DFT results

Crystal	Symmetry	System	Functional	Computed bandgap energy [eV]	lab value
InGa2Al3As6	Pmm2, orthorhombic	-	DD-PBE0	1.36	-
YRhPtAu	Pmmm, orthorhombic	-	DFT-HSE06	0.00	-
ordered Mg0.5Zn0.5O	P4/nmm, tetragonal	-3% biaxial strain parallel to (001)	DFT-r2SCAN	2.55	Mg0.5Zn0.5O (alloy, P63mc): band gap = 4.5 eV (film)
ordered AlP0.4As0.2Sb0.4	R3m, rhombohedral	-3% biaxial strain parallel to (0001)	HISS+SOC	0.43	-
RePt3	I4/mmm, tetragonal	-	DFT-HSE06	0.00	-
ScZrRuPt	F-43m, cubic	+2% biaxial strain parallel to (001)	DFT-PBEsol	0.00	-
LaPdSn	P-62m	-	PBEsol+U	0.00	-
HfSe2	R-3m	on the lattice of TiSe2	DFT-r2SCAN	0.00	unstrained HfSe2 (P-3m1): band gap = 1.1 eV
Ge2N2O	Imm2, orthorhombic	+1.6% (001) biaxial strain, out-of-plane dimension fixed	HLE17	2.76	-
Hg4Mg2SeTe5	Cm, monoclinic	-	HISS	1.08	-
PdPt5Ag2	P2/m, monoclinic	-	DFT-r2SCAN	0.00	-
CdS	P63mc, hexagonal	at 3 GPa	DFT-HSE06	2.32	CdS (phase not stated) at ambient pressure: band gap = 2.4 eV (bulk crystal)
MgPb2S3	Immm, orthorhombic	-	r2SCANh	1.33	-
InGeO3	P-31m	-	PBE0-1/3	4.27	-
SrMgSSe	R3m, rhombohedral	-	DFT-HSE06	3.42	-
WMoTaC3	P-6, hexagonal	in the WMoCrC3 lattice	DFT-HSE06	0.00	-